compound, space group, system, functional, remark, calculated bandgap [eV], expt.
MgSc2InN, "P4/mmm, tetragonal", -, hybrid DFT (HSE06), -, 0.00, -
SrZnOTe, P63mc, +1.5% biaxial strain in the (10-10) plane, r²SCANh, -, 2.82, -
KLiBe2As2, "P-3m1, trigonal", lattice parameters set to KLiBe2P2 values, DFT-LDA, -, 0.96, -
Co4Rh, "I4/m, tetragonal", -1% (001) biaxial strain, DFT-LDA, -, 0.00, -
CrSiTe3, R-3, +2.4% uniaxial strain along [1-100], MS1, -, 0.78, "unstrained CrSiTe3 (layered rhombohedral R-3): band gap = 0.4 eV (single crystal, 300 K, UV-visible absorption)"
monoclinic gallium(III) sulfide, "Cc, monoclinic", uniaxially strained by -1.5% along [010], r²SCAN+rVV10, -, 2.27, unstrained Ga2S3 (Cc): band gap = 3.2 eV
normal spinel magnesium aluminate, -, uniaxially strained by +1% along [110], DFT (r2SCAN), -, 6.11, -
MoV2S6, "R-3, rhombohedral", -, hybrid DFT (HSE06), -, 0.00, -
Hf2FePd9, P-3m1, -, PBEsol+SOC, not the ground state, 0.00, -
Ga2Al2PBi3, P3m1, -, hybrid DFT (HSE06), -, 0.00, -
CaCu4Zn2, I4/mmm, on the lattice of CaAg4Zn2, hybrid DFT (HSE06), -, 0.00, -
SrGaTaO5, "C2/c, monoclinic", -, hybrid DFT (HSE06), -, 5.25, -
Y2InP, "R-3m, rhombohedral", -, hybrid DFT (HSE06), -, 0.00, -
Mg2HfTiO6, "R3, rhombohedral", -, evGW0@PBEsol, -, 6.52, -
ScAgSeTe, "R-3m, rhombohedral", at p = 0.5 GPa, DD-r²SCANH, -, 1.67, -
beta-gallium(III) selenide, "Cc, monoclinic", -, hybrid DFT (HSE06), -, 2.10, "band gap = 2.04 eV (β, 77 K, indirect, electroabsorption)"
Zn2Ga2Sn, "P-3m1, trigonal", -, r²SCAN+rVV10, -, 0.00, -
Sc3Ir2In3, "P-62m, hexagonal", -, mBEEF, -, 0.00, -
LuYO4, "Cm, monoclinic", -, hybrid DFT (HSE06), -, 5.84, -
TiSiO4, I41/a, -, HISS, -, 4.95, -
Si6GeCSn4, "C2, monoclinic", +1.2% (001) biaxial strain, HISS, doubtful, 0.40, -
CuNi4AlP, "P4/mmm, tetragonal", -, hybrid DFT (HSE06), -, 0.00, -
CuAuZnGeTe4, "I-4, tetragonal", -, hybrid DFT (HSE06), doubtful, 0.43, -
MgCdZn2Te2S2, "P2, monoclinic", -, DFT (r2SCAN), -, 1.47, -